Computed values

strontium orthostannate (P2$_{1}$/c), uniaxial strain ε = -0.8% along [010] by PBE0 → theoretical direct band gap 4.828 eV [measured: unstrained Sr2SnO4 (Cmce): optical gap 4.6 eV (roughly, at an unstated temperature, by optical absorption)]